[r²SCAN] tetragonal strontium titanate in No. 140, (100) surface, 11.1 Å thin film: calculated E_g^dir = 2.917 eV [experiment: bulk SrTiO3 (perovskite, I4/mcm): band gap = 3.26 eV (single crystal, 3 K, optical absorption)]
[rev-vdW-DF2] CGe2Si2Sn in No. 44 (remark: doubtful: the gap is so narrow that the bands may be crossed or inverted): calculated E_g^dir = 0.418 eV